Computed values

CaSn2Sb [P4/mmm], under biaxial strain of -1.5% in the (001) plane
functional: DFT-PBEsol
mean atomic volume: 26 Å3/atom

ordered Ni2Sn0.5Si0.5O4 [F-43m], at a pressure of 2 GPa
functional: rigid-ion Morse (force field)
mean atomic volume: 10 Å3/atom

Mg6Ir2Cu [P-3m1]
functional: DFT-HSE06
mean atomic volume: 17 Å3/atom

SrMg4Sc [F-43m]
functional: DFT-PBEsol
mean atomic volume: 26 Å3/atom

TiPdAu [I4mm]
functional: DFT-HSE06
mean atomic volume: 16 Å3/atom

Ga2Se2Te [I4_1md]
functional: DFT-r2SCAN
mean atomic volume: 29 Å3/atom
observed: volume = 28.26 Å³/atom (diffraction)

La3In2Ga [P-3m1], -1.5% uniaxial strain along [11-20]
functional: r2SCAN+D3(BJ)
mean atomic volume: 29 Å3/atom

W2TiMoTe8 [P-6m2]
functional: rVV10
mean atomic volume: 27 Å3/atom

ordered Si0.5Ge1.5C3 [Cm]
functional: DFT-r2SCAN
mean atomic volume: 11 Å3/atom

AgInRuH6 [P312]
functional: DFT-PBEsol
mean atomic volume: 10 Å3/atom

BaNiSn3 [I4mm], under biaxial strain of +2% in the (001) plane
functional: PET-OMAD-S (machine-learned potential)
mean atomic volume: 25 Å3/atom

rock-salt BaO [Fm-3m], under biaxial strain of -2.4% in the (001) plane
functional: DFT-PBEsol
mean atomic volume: 20 Å3/atom

PtTiNb2S8 [P3m1]
functional: HSE06+D3(BJ)
mean atomic volume: 18 Å3/atom

kesterite Ag2ZnGeS4
functional: DFT-PBEsol
mean atomic volume: 21 Å3/atom

pyrite-type PtP2 [Pa-3]
functional: DFT-HSE06
mean atomic volume: 15 Å3/atom
observed: volume = 15.40 Å³/atom (diffraction)

La2AlZn [Cmmm]
functional: DFT-r2SCAN
mean atomic volume: 27 Å3/atom